First-principles data

Formula & Space group & Case & Theory & Remark & Result & experiment \\
\hline
CdHgAsCl & R3m & at 1 GPa & PET-MAD-S 1.6 (machine-learned potential) & - & volume 29 Å³/atom & - \\
ZrGeO4 & P4/mmm, #123 & - & SevenNet-l3i5 (machine-learned potential) & - & formation energy -2.1 eV/atom & - \\
chalcopyrite MgSiN2 & I-42d & - & r2SCAN meta-GGA & without LO-TO splitting & highest zone-center phonon 887 cm-1 & MgSiN2 (wurtzite-derived orthorhombic, Pna21): highest zone-centre phonon = 1026 cm⁻¹ (powder, Raman) \\
GaAlO3 & R-3 & - & r2SCAN meta-GGA & doubtful: it includes the strain energy of another functional's geometry & energy relative to the R32 order -5.988 meV/atom & - \\
AlIn3As4 & P-43m, #215 & - & PET-OMat-S (machine-learned potential) & without LO-TO splitting & highest zone-center phonon 311 cm-1 & - \\
MgCdHgTe3 & P3m1, #156 & - & DFT (PBEsol) & doubtful: the gap is so narrow that the bands may be inverted & hole mass (harmonic mean over directions) 0.086 m_e & - \\
TaNbSSe3 & P3m1 & - & PBE+D3(BJ) & - & formation energy -0.9 eV/atom & - \\
Cs3Bi & Fm-3m, #225 & under an applied pressure of 2 GPa & DFT-LDA & - & volume 40 Å³/atom & - \\
SnGeSi2Te8 & P3, #143 & - & r2SCAN meta-GGA & - & density of states within about 0.4 eV of the Fermi level 0.574 states/eV per atom & - \\
Sr2ZrHfO6 & Pmm2, #25 & - & DFT (PBE) & - & formation energy -3.3 eV/atom & - \\
MnFeGe2 & P2_1, #4 & -1.6% uniaxial deformation along [100] & DFT (PBE) & - & volume 13 Å³/atom & - \\
AgInBi & Imm2, #44 & - & PBE+D3(BJ) & - & volume 24 Å³/atom & - \\
Sr2HfTiO6 & P4/mmm & -1.5% biaxial strain in the (100) plane, other dimensions held & DFT (PBEsol) & - & mean distance to the nearest neighbour 2.112 Å; shortest distance from Hf to its first shell of neighbours 1.979 Å; longest distance from Hf to its first shell of neighbours 2.032 Å & - \\
Gd5Ge2Si & Cmcm & - & PBE+U & - & lattice constant a 14.99 Å; lattice constant b 8.691 Å; lattice constant c 6.443 Å & - \\
Mn2SeTe & P3m1, #156 & - & r²SCAN+rVV10 & not the ground state & magnetic moment 2.5 μB/atom & - \\
GeHf2N4 & P21/m & - & PET-OMat-S (machine-learned potential) & without LO-TO splitting & highest zone-center phonon 849 cm-1 & - \\